Calculated properties

Calculations on Heusler Co2MnGe with rVV10 yield a spin moment of Co of 1.05 μB and a spin moment of Mn of 2.92 μB. In the lab, it shows an ordered moment of 0.93 μB (for Co, XMCD) and an ordered moment of 3.25 μB (for Mn, XMCD). With DFT (LDA), we obtain for Ni2MnGa (Fm-3m, #225) a lattice constant a of 5.639 Å. As measured, it has a = 5.825 Å (cubic L2_1 Heusler austenite, powder, neutron diffraction). Calculations on D023 ZrAl3 (I4/mmm, #139) with BEEF-vdW yield a formation energy of -0.49 eV per atom. In experiments on it, the formation enthalpy is -206 kJ/mol (at 298 K, by solution calorimetry). Calculations on KZn4(BO3)3 (P2/c, #13) (structure from r2SCAN relaxation) with G0W0@PBE yield a computed band gap of 5.64 eV. With r2SCAN+D3, we obtain for AlB2-type TbB2 a lattice constant a of 3.288 Å and a lattice constant c of 3.889 Å. As measured, it has a = 3.296, c = 3.889 Å (diffraction). Calculations on Ta4AlC3 (P63/mmc, #194) with DFT-HSE06 (remark: the same as without the splitting, since it is a metal in HSE06) yield a highest phonon at Γ with LO-TO splitting of 732 cm⁻¹. Calculations on BaCuB2O5 (C2, #5) with HSEsol yield a static dielectric constant of 7.7. Experiment gives BaCuB2O5 (C2) a static permittivity of 7.3 (ceramic, microwave frequency). With SCAN, we obtain for SeO2 (P42/mbc) a lattice constant a of 8.388 Å and a lattice constant c of 5.083 Å. In the lab, SeO2 (P42/mbc) shows a = 8.35 Å (tetragonal). Calculations on CeB6 (Pm-3m) with r2SCAN+rVV10 yield a formation energy of -0.58 eV per atom. Experimentally, it has a formation enthalpy of -351.46 kJ/mol (298 K). With r2SCAN0, we obtain for D022 NbAl3 (I4/mmm) a formation energy of -0.60 eV per atom. Calculations on hcp Ru (P63/mmc, #194) with revPBE yield an isotropic shear modulus of 190 GPa, an isotropic Young's modulus of 471 GPa, an isotropic Poisson's ratio of 0.240, an elastic constant C11 of 548 GPa, an elastic constant C12 of 174 GPa and an elastic constant C13 of 164 GPa. Measurements on it find a shear modulus of 172 GPa, a Young's modulus of 432 GPa (hcp), a Poisson's ratio of 0.25 (hcp, 298 K, annealed), a C11 of 563 GPa (hcp, 300 K), a C12 of 188 GPa (hcp, 300 K) and a C13 of 167.4 GPa (hexagonal, single crystal, 293 K, ultrasonic). Calculations on TlHgCl3 (Pnma) with r2SCANh yield a lattice constant a of 9.287 Å, a lattice constant b of 4.385 Å and a lattice constant c of 14.063 Å. In experiments on it, a = 9.16, b = 4.355, c = 14.04 Å (powder X-ray diffraction, on the paper's own axes). Calculations on Li(H2SeO3)(HSeO3) (Pc, #7) with LAK yield a volume of 11.0 Å³ per atom. In experiments on Li(H2SeO3)(HSeO3) (Pc), the volume is 10.82 Å³/atom (diffraction). Calculations on Fe3C-type Pd3Si with vdW-DF-cx yield a formation energy of -0.62 eV per atom. Experiment gives it a formation enthalpy of -252.3 kJ/mol, or -0.65373 eV/atom. Calculations on Bi2ZnB2O7 (Pba2, #32) with DFT-PBE (remark: of the electrons alone, at long wavelengths) yield a refractive index of 2.14 and a birefringence of 0.0812. Calculations on InGaO3 II with r2SCAN+D3 yield a volume of 11.4 Å³ per atom. In experiments on it, the volume is 11.42 Å³/atom (diffraction). Calculations on rhombohedral AgTaO3 (R3c, #161) (structure from r2SCAN relaxation) with CAM-B3LYP yield a computed least direct gap of 6.61 eV. With HSEsol, we obtain for UB4 (P4/mbm) a magnetic moment of 0.02 μB per atom. With PET-OMat (a learned potential that was trained on PBE), at its own relaxed structure and not DFT's, we obtain for rutile IrO2 a volume of 11.0 Å³ per atom. As measured, IrO2 (P42/mnm) has a volume of 10.68 Å³/atom (diffraction). With DFT-r2SCAN, we obtain for half-Heusler HfCoSb a formation energy of -0.69 eV per atom. Calculations on SrFe2As2 (I4/mmm, #139) with DFT-PBE (remark: without LO-TO splitting) yield a highest zone-center phonon of 278 cm⁻¹. In the lab, it shows a highest zone-centre phonon of 264 cm⁻¹ (tetragonal ThCr2Si2 type, 300 K, polarized Raman scattering). Calculations on LaPdBi (F-43m, #216) with RPBE yield a bulk modulus of 63 GPa. Calculations on CoBr2 (P-3m1, #164) (at the r2SCAN+U+rVV10 geometry) with TASK yield a computed least direct gap of 1.27 eV. When CoBr2 (P-3m1) is measured, the band gap is 3.0 eV (film, 1 layer, scanning tunnelling spectroscopy). Calculations on hübnerite (MnWO4) with DFT-r2SCAN yield a formation energy of -2.31 eV per atom. When it is measured, the formation enthalpy is -1305 kJ/mol (monoclinic, 298 K).